6R-TaSe2 (R3m), S substituting for Se (site 2 of 4), 1 in 16; r2SCAN-L (remark: doubtful: it includes the strain energy of another functional's geometry); substitution energy E_sub -0.56 eV
Co2Ir2Ru, thin (0001)-oriented layer, film thickness ~10 Å, plane indexed on the ordered lattice, Rh replacing the outermost Ir atoms; optB86b-vdW; electronic density of states near the Fermi level (within about 0.2 eV) 1.576 states/eV per atom; spin polarization ratio near the Fermi energy -19.30 %; maximum spin magnetic moment on a single atom 1.518 μ_B
PdZnIr2La2 (C2/m, #12); r2SCAN; computed band gap 0.00 eV
(10-10) Ga5RhZr3 surface (P-62m, #189), 17.2 Å thick; PBEsol; computed band gap 0.00 eV
VOCl (Pmmn, #59), nanosheet, number of layers: 2; LDA; WF 5.41 eV
(110) SnNiRhHf surface (F-43m, #216), 4.5 Å thick; PBEsol; electronic density of states near the Fermi level (within about 0.2 eV) 0.938 states/eV per atom
In4NPAs2 (P-42m, #111), V_In[0], 32-atom supercell, referenced to the pure elements; PBEsol; formation energy 2.91 eV
SmPdP (P63/mmc), Co substituting for Pd, 1 in 8; PBEsol (remark: doubtful); electronic density of states near the Fermi level (within about 0.4 eV) 2.590 states/eV per atom; spin polarization ratio near the Fermi energy 88.40 %; total spin moment ms of the cell 42.89 μ_B; maximum spin magnetic moment on a single atom 5.475 μ_B
(11-20) CdTlSbBr6 surface (P312, #149), 10.7 Å thick; rev-vdW-DF2 (remark: doubtful: it includes the strain energy of another functional's geometry); surface energy per unit area 0.23 J m⁻²
AlIr2HfSr (I-4m2, #119), V_Ir[0], 25 atoms per supercell; r2SCAN; electronic density of states near the Fermi level (within about 0.4 eV) 0.523 states/eV per atom
(001) Ga4NiCa surface (Pmma, #51), 20.5 Å thick; PBEsol; WF 3.28 eV
YCaNaF6 (P3, #143), V_F[0] (next to 2 Ca, 8 F, 1 Na and 1 Y), 27-atom supercell, referenced to the pure elements; r2SCAN; formation energy 7.02 eV
TiHf2SSe5 (Cm, #8), P_Se (site 5 of 5), 1 in every 15 substituted; rVV10; electronic density of states near the Fermi level (within about 0.4 eV) 0.205 states/eV per atom
(10-10) In3Se surface (R-3m, #166), 6.8 Å thick; HISS; electronic density of states near the Fermi level (within about 0.2 eV) 0.263 states/eV per atom
Al3Ga5N4P4 (R3m, #160), As_N (site 2 of 4), 1 in every 12 substituted; rVV10 (remark: doubtful: it includes the strain energy of another functional's geometry); substitution energy E_sub 0.25 eV
(100) AlInAsSb surface (Pmmn, #59), 17.5 Å thick; PBEsol; WF 4.15 eV
ilmenite TiNiO3 (R-3, #148), F_O, 1 in every 24 substituted; PBEsol (remark: not the ground state); total spin moment ms of the cell 15 μ_B; maximum spin magnetic moment on a single atom 1.478 μ_B
(110) ZnIrMg surface (I4mm, #107), 8.9 Å thick; r2SCAN+SOC; WF 4.44 eV
Ir2Ta2La (I4/mmm, #139), Au_Ir, 1 in every 10 substituted; sX-LDA; electronic density of states near the Fermi level (within about 0.4 eV) 0.609 states/eV per atom
(110) GaAu2Sb surface (I-42d, #122), 6.4 Å thick; HISS (remark: doubtful: it includes the strain energy of another functional's geometry); surface energy per unit area 0.38 J m⁻²
Ti4GeC2P (P-6m2, #187), C_i[0], 32 atoms per supercell; r2SCAN+D3(BJ); electronic density of states near the Fermi level (within about 0.4 eV) 0.340 states/eV per atom
NbTaO5 (C2, #5); vdW-DF3-opt2; computed largest energy gap near the Fermi level 2.851 eV; computed ε(lowest unoccupied) − ε(highest occupied) 2.851 eV
MoWS3Se (Pmc2_1, #26), Cl_S (site 3 of 3), 1 in every 12 substituted; r2SCAN+D3(BJ); unit-cell parameter a 3.213 Å; cell parameter along the b axis 5.536 Å; lattice parameter c 12.60 Å; average bond length at the dopant site (3 nearest neighbors) 2.530 Å; relative change in mean atomic volume 0.457 %
Ti2RuSi2, (100) film, about 9 Å thick (on the ordered crystal's own axes), with V for the outermost Ti; PBEsol; computed band gap 0.00 eV
Mo3Ni2O8 (P6_3mc, #186), Nb_Mo, 1 in every 6 substituted; PBE0-1/3 (remark: doubtful: the cells may differ in a second way, such as a distortion that only some of them made, so their differences needn't come from the stated change); computed largest energy gap near the Fermi level 2.596 eV; computed ε(lowest unoccupied) − ε(highest occupied) 2.596 eV; total spin moment ms of the cell 7 μ_B; vs expt.: undoped Mo3Ni2O8 (polar hexagonal A2Mo3O8 (kamiokite type), P63mc): band gap = 1.7 eV (single crystal, optical transmittance)
MnFrSb (P4/nmm, #129), Si_Sb, 1 in every 8 substituted; HISS; computed ε(lowest unoccupied) − ε(highest occupied) 0.468 eV; total spin moment ms of the cell 1 μ_B; maximum spin magnetic moment on a single atom 4.695 μ_B
(101) β-CdAg2I4 surface (I-42m, #121), 11.3 Å thick; TASK; CBM depth below vacuum 2.80 eV
AuZr2Ge2 (P4/mbm, #127); r2SCAN+SOC; electronic density of states near the Fermi level (within about 0.2 eV) 0.363 states/eV per atom
CoRh2Te4, (001) film, about 12 Å thick (on the ordered crystal's own axes), with S for the outermost Te; PBEsol; electronic density of states near the Fermi level (within about 0.2 eV) 0.756 states/eV per atom
(100) Na2FrSbS4 surface (I-42m, #121), 3.7 Å thick; HSE06; CBM depth below vacuum 3.05 eV
BeCs4As2 (R-3m, #166); LDA; elastic modulus C33 36.95 GPa; elastic modulus C44 5.11 GPa; highest Γ-point phonon frequency of the simulation cell 795.0 1/cm; ν (Hill average) 0.318; speed of sound (longitudinal, polycrystalline) 2.482 km/s; polycrystalline transverse sound velocity 1.283 km/s
(101) PdPt2Fe3 surface (P4/mmm, #123), 10.4 Å thick; PBEsol; magnetic moment 1.67 μB per atom